First-principles data

| Formula | Symmetry | Case | experiment | Functional | Remark | Result |
|---|---|---|---|---|---|---|
| NiCoSi | Amm2, #38 | - | - | DFT-PBEsol | - | cell volume per atom 10.9 Å^3/atom |
| In$_2$PCl | Pmn2$_1$, #31 | - | - | DFT-PBE | - | cell volume per atom 26.1 Å^3/atom |
| AlGa$_2$N$_3$ | P3m1, #156 | +2.4% strain applied along the [0001] axis | - | DFT-PBEsol | - | elastic strain energy 7.271 meV atom⁻¹; uniaxial stress (tension positive) 8.884 GPa |
| Cd2SeTe | P3m1 | - | - | DFT-PBE | without LO-TO splitting | highest Γ-point phonon frequency 164 cm⁻¹ |
| SnHfO$_4$ | P2$_1$/c, #14 | - | - | RPBE | doubtful: it includes the strain energy of another functional's geometry | formation enthalpy -2.31 eV/atom |
| Ni$_2$Pt$_2$Pd | Imm2, #44 | cell parameters taken from CoPt$_2$Ni$_2$ | - | r²SCAN+rVV10 | - | DOS near E$_F$ (about ±0.2 eV) 1.004 states/eV per atom; spin polarisation in the vicinity of the Fermi level -59.30 %; maximum site-projected spin moment 0.921 μB |
| NbTaSe$_5$ | Pmm2, #25 | - | - | rSCAN | - | hole eff. mass (directional harmonic avg.) 0.852 mₑ |
| TaNbN2 | Pmm2 | - | - | revPBE | - | DOS near E$_F$ (about ±0.2 eV) 0.058 states/eV per atom |
| rutile TaO2 | P42/mnm | - | TaO2 (I41/a): volume = 11.31 Å³/atom (diffraction) | DFT-PBE | - | cell volume per atom 12.0 Å^3/atom |
| TaSi$_2$CGe$_2$ | P3m1, #156 | - | - | DFT-PBEsol | doubtful: the cell's symmetry or starting geometry may have kept it from a lower structure | DOS near E$_F$ (about ±0.2 eV) 0.347 states/eV per atom |
| In2GaN3 | Cmc21 | - | - | PBE+D3 | - | calculated direct gap E$_g$,dir 0.201 eV |
| AlIn$_6$P$_3$Sb$_4$ | R3m, #160 | - | - | PET-OMat-S (machine-learned potential) | - | cell volume per atom 31.2 Å^3/atom |
| RbYS2 | R-3m | - | RbYS2 (R-3m): band gap = 4.04 eV (doped, band edge in photoluminescence excitation) | GW (G₀W₀@PBE) | - | calculated bandgap 3.86 eV |
| ordered Sn$_{0.375}$Si$_{0.625}$ | Cm, #8 | - | - | DFT-PBE | doubtful: it includes the strain energy of another functional's geometry | formation enthalpy 0.23 eV/atom |
| Ru$_2$BiNaO$_6$ | P4/mmm, #123 | - | - | DFT-PBE | - | cell volume per atom 12.1 Å^3/atom |
| boron nitride | - | freestanding sheet | - | MS2 | - | lowest zone-center optical phonon frequency (negative if imaginary) 811.2 cm⁻¹ |
| NiPdCoMn | Pmm2, #25 | (001) biaxial strain, ε = +4.5% | - | DFT-PBEsol | - | cell volume per atom 13.0 Å^3/atom |
| ordered CdS$_{0.5}$Te$_{0.5}$ | Cm, #8 | - | - | HSE06@PBE | - | calculated direct gap E$_g$,dir 0.844 eV |
| molybdenum(IV) telluride | - | freestanding sheet, in-plane strain: +1%, biaxial | - | DFT-PBE | - | electron affinity 3.91 eV |
| PbSiGe | Cm, #8 | - | - | DFT-PBE | - | theoretical density 6.059 g/cm3; average nearest-neighbor distance 2.527 Å; a 14.16 Å; b lattice parameter 4.274 Å; c-axis lattice parameter 6.161 Å; conventional unit-cell parameter β 115.2 deg |
| ScGaCu$_2$Se$_4$ | I$\bar{4}$, #82 | - | - | PET-OMat-S (machine-learned potential) | - | lowest zone-center optical phonon frequency (negative if imaginary) 51.20 cm⁻¹ |
| Zn$_2$CaSb$_2$ | P$\bar{3}$m1, #164 | pressure: 6 GPa | - | SCAN | doubtful | DOS near E$_F$ (about ±0.2 eV) 0.032 states/eV per atom |
| Cd$_2$Hg$_2$O$_3$S | P4/mmm, #123 | - | - | DFT-PBEsol | - | formation enthalpy -0.50 eV/atom |
| PbGe$_2$Si$_7$ | R3m, #160 | - | - | LAK | - | calculated bandgap 0.00 eV |